Task: estimate the DFT-PBEsol result for orthorhombic bismuth in Pnma, no. 62 (external pressure of 4 GPa) (remark: doubtful).
Answer: density of states within about 0.2 eV of the Fermi level 0.392 states/eV per atom

Task: estimate the AM05 result for FePtCu in Imm2 (spins up-up-down).
Answer: density of states within about 0.4 eV of the Fermi level 0.895 states/eV per atom, spin polarisation near the Fermi level -6.46 %, largest spin moment on one atom 2.842 μB and energy relative to the parallel start 150.2 meV per Fe atom

Q: What does revM06 give for orthorhombic H<sub>4</sub>CrO<sub>2</sub>I<sub>2</sub> in Pmna, no. 53 (external pressure of 2.5 GPa)?
A: The net moment is 0.44 μB/atom.

Q: What does DFT-PBEsol give for DyPo in R-3m (+2.4% biaxial strain in the (11-20) plane, other dimensions held)?
A: The mean distance to the nearest neighbour is 3.214 Å, the shortest distance from Dy to its first shell of neighbours is 3.214 Å and the longest distance from Dy to its first shell of neighbours is 3.251 Å.

Task: estimate the rev-vdW-DF2 result for TiMo3Se6Te2 in Imm2 (+0.75% biaxial strain in the (010) plane).
Answer: volume 22.1 Å³/atom

Q: What does SevenNet-0 (machine-learned potential) give for cubic Ti<sub>3</sub>Sn in Pm-3m, no. 221 (+1.6% (001) biaxial strain, out-of-plane dimension fixed)?
A: The energy relative to the unstrained cell is 6.176 meV/atom and the mean in-plane stress, positive in tension is 3.326 GPa.

Q: What does DFT-HSE06 give for SnSc4Te7 in P-3m1?
A: The calculated band gap is 0.71 eV.

Task: estimate the DFT-HSE06 result for tetragonal Co<sub>13</sub>Ir<sub>3</sub> in P4/mmm, no. 123.
Answer: calculated band gap 0.00 eV

Q: What does DFT (LDA) give for tetragonal Ti<sub>3</sub>Cu<sub>4</sub> in I4/mmm, no. 139 (+2.4% isotropic strain within the (001) plane)?
A: The net moment is 0.03 μB/atom.

Task: estimate the DFT-PBEsol result for orthorhombic silica in Ama2, no. 40 (external pressure of 8 GPa).
Answer: mean electron mass 0.50 m_e
Experiment gives SiO2 (amorphous) an electron mass of 0.5 m_e (film, tunnelling effective mass, thermally grown thin oxide, Fowler-Nordheim tunnelling).

Task: estimate the DFT-PBEsol result for cubic Fe<sub>12</sub>NiPd<sub>3</sub> in Pm-3m, no. 221.
Answer: density of states within about 0.4 eV of the Fermi level 1.042 states/eV per atom, spin polarisation near the Fermi level -58.87 %, shear modulus (Hill average) 65.20 GPa, Young's modulus (Hill average) 176.3 GPa, elastic constant C11 237.0 GPa and elastic constant C12 179.4 GPa

Q: What does MACE-MPA-0 (machine-learned potential) give for tetragonal NaGaGeSe<sub>4</sub> in I-4, no. 82?
A: The volume is 27.6 Å³/atom.

Q: What does HLE17 give for HgCr2O4 in I41/amd (-3% biaxial strain in the (100) plane)?
A: The largest spin moment on one atom is 3.030 μB.
In the lab, HgCr2O4 (Fd-3m) shows an ordered moment of 1.74 μB (for Cr, assuming a single magnetic phase, at a low temperature, by neutron diffraction, on a polycrystal).

Q: What does DFT-HSE06 give for trigonal Sr<sub>3</sub>Sc<sub>3</sub>Ge<sub>2</sub>NbO<sub>14</sub> in P321, no. 150?
A: The calculated band gap is 5.63 eV.

Task: estimate the MACE-MPA-0 (machine-learned potential) result for orthorhombic HfTi<sub>2</sub>GeO<sub>8</sub> in Cmmm, no. 65.
Answer: shear modulus (Hill average) 104.0 GPa, Young's modulus (Hill average) 265.5 GPa, Poisson's ratio (Hill average) 0.276, longitudinal speed of sound in a polycrystal 7.477 km/s, transverse speed of sound in a polycrystal 4.158 km/s and elastic Debye temperature 621.4 K

Task: estimate the DFT-r2SCAN result for monoclinic Li<sub>2</sub>MgY<sub>3</sub>S<sub>6</sub> in C2/m, no. 12.
Answer: mean distance from the Mg site to its 6 nearest neighbours 2.645 Å

Task: estimate the DFT-HSE06 result for trigonal NaBaLaBr<sub>6</sub> in P3, no. 143 (-0.5% isotropic strain within the (0001) plane).
Answer: strain normal to the (0001) plane 0.553 %

Q: What does rSCAN give for an atomically thin sheet of Sn<sub>2</sub>PtS<sub>6</sub>?
A: The ionization energy is 6.71 eV.

Task: estimate the DFT-r2SCAN result for tetragonal Ru<sub>2</sub>CoPt<sub>4</sub>Cu in P4/mmm, no. 123.
Answer: volume 14.1 Å³/atom

Q: What does DFT-r2SCAN give for rhombohedral WMoSi<sub>3</sub>C<sub>5</sub> in R3m, no. 160 (-4.5% isotropic strain within the (0001) plane)?
A: The strain normal to the (0001) plane is 2.158 %.

Task: estimate the DFT-PBEsol result for β-gallium nitride (under uniaxial strain of -2.4% in the [110] direction).
Answer: density 6.186 g/cm³, mean distance to the nearest neighbour 1.936 Å, shortest distance from N to its first shell of neighbours 1.936 Å, longest distance from N to its first shell of neighbours 1.945 Å and mean transverse strain 0.606 %
In experiments on unstrained GaN (zincblende, F-43m), the density is 6.095 g/cm³.

Task: estimate the PET-MAD-S 1.6 (machine-learned potential) result for NaInSbH in P63mc.
Answer: elastic constant C44 12.33 GPa, Poisson's ratio (Hill average) 0.250, longitudinal speed of sound in a polycrystal 3.237 km/s, transverse speed of sound in a polycrystal 1.869 km/s and elastic Debye temperature 212.3 K

Task: estimate the DFT-PBEsol result for foordite (tin niobate) (under uniaxial strain of -2.4% in the [100] direction).
Answer: calculated band gap 1.67 eV
Experiment gives unstrained SnNb2O6 (C2/c) an optical gap of 2.33 eV (roughly, with about 2.45 eV in most powders from a flux, at an unstated temperature, by diffuse reflectance).

Task: estimate the DD-RSH-CAM result for triclinic C<sub>16</sub>H<sub>4</sub>F<sub>6</sub>P<sub>2</sub>Se<sub>2</sub> in P-1, no. 2.
Answer: calculated band gap 2.91 eV

Task: estimate the DFT (LDA) result for cubic BaCaSnBiO<sub>6</sub> in F-43m, no. 216.
Answer: density of states within about 0.2 eV of the Fermi level 0.103 states/eV per atom

Task: estimate the DFT-PBEsol result for Ti2ZrRuN4 in P-6m2 (at 6 GPa).
Answer: volume 10.0 Å³/atom

Task: estimate the CHGNet 0.3.0 (machine-learned potential) result for monoclinic Cu<sub>2</sub>HgGeSeTe<sub>3</sub> in Cm, no. 8 (+2.4% isotropic strain within the (001) plane).
Answer: volume 28.0 Å³/atom

Task: estimate the DFT-HSE06 result for orthorhombic YInPb<sub>2</sub>O<sub>7</sub> in Imma, no. 74 (cell parameters taken from YInRu<sub>2</sub>O<sub>7</sub>).
Answer: calculated band gap 2.37 eV

Q: What does PET-MAD-S 1.6 (machine-learned potential) give for hexagonal HfTiAsSb in P6<sub>3</sub>mc, no. 186 (remark: without LO-TO splitting)?
A: The top optical phonon is 238 cm-1.

Q: What does DFT-r2SCAN give for CrPt6Sn in P4/mmm (on the lattice of CrRh6Sn)?
A: The density of states within about 0.2 eV of the Fermi level is 0.905 states/eV per atom, the spin polarisation near the Fermi level is 48.62 % and the largest spin moment on one atom is 2.918 μB.

Task: estimate the r2SCAN+D3(BJ) result for orthorhombic BeZnSeTe in Pmm2, no. 25 (-1% isotropic strain within the (010) plane).
Answer: calculated band gap 1.84 eV

Q: What does BLYP+D3 give for Al4GaInSe6 in Cm, No. 8 (+2.25% shear, axes [010] and [001])?
A: The hole mass (harmonic mean over directions) is 1.299 m_e.